Simulation summary

At the PBE0 level, trigonal SiSSe [#156] shows a calculated band gap of 2.04 eV.
At the DFT (PBEsol) level, monoclinic NbTaTiHfN4 [#10] shows a volume of 10.4 Å³ per atom.
At the PET-OMat-S (machine-learned potential) level, hexagonal NbTaP2 [#187] (+2.25% (0001) biaxial strain, out-of-plane dimension fixed) shows an energy relative to the unstrained cell of 20.12 meV/atom and a mean in-plane stress, positive in tension of 8.543 GPa.
In the lab, Te2V2O9 (Fdd2) shows a = 6.794, b = 28.01, c = 7.218 Å (diffraction, on the paper's own axes). According to DFT (PBE), orthorhombic Te2V2O9 [#43] has a lattice constant a of 6.982 Å, a lattice constant b of 29.04 Å, a lattice constant c of 7.221 Å, a density of 4.547 g/cm³, a mean distance to the nearest neighbour of 1.791 Å and a shortest distance from V to its first shell of neighbours of 1.622 Å.
According to EAM (force field), L12 TiPd3 [Pm-3m] has a longitudinal speed of sound in a polycrystal of 4.402 km/s, a transverse speed of sound in a polycrystal of 1.871 km/s and an elastic Debye temperature of 251.4 K.
At the DFT (PBE) level, CoNi3GeSi3 [Pm] (on the lattice of CoPt3GeSi3) shows a density of states within about 0.2 eV of the Fermi level of 0.410 states/eV per atom.
According to DFT (PBEsol), Mn2PdNi5 [Pmmm] has a density of 9.291 g/cm³, a mean distance to the nearest neighbour of 2.488 Å, a lattice constant a of 3.568 Å, a lattice constant b of 3.579 Å, a lattice constant c of 7.135 Å and a mean distance from the Pd site to its 12 nearest neighbours of 2.558 Å.
According to DFT (PBEsol), monoclinic GaInO3 (remark: doubtful) has a hole mass (harmonic mean over directions) of 1.874 m_e.
According to DFT (PBE), CaTiO2Te [P4/mmm] has an energy of formation of -1.93 eV per atom.
According to DFT (PBEsol), tetragonal Re2AuLiO8 [#82] (remark: doubtful) has a hole mass (harmonic mean over directions) of 1.970 m_e.
According to DFT (r2SCAN), a sheet of HfSe3 has an electron affinity of 4.75 eV.
At the SevenNet-l3i5 (machine-learned potential) level, monoclinic Ni2PdPt [#12] shows a shear modulus (Hill average) of 63.33 GPa, a Young's modulus (Hill average) of 171.3 GPa, a Poisson's ratio (Hill average) of 0.353, a longitudinal speed of sound in a polycrystal of 4.653 km/s, a transverse speed of sound in a polycrystal of 2.219 km/s and an elastic Debye temperature of 311.9 K.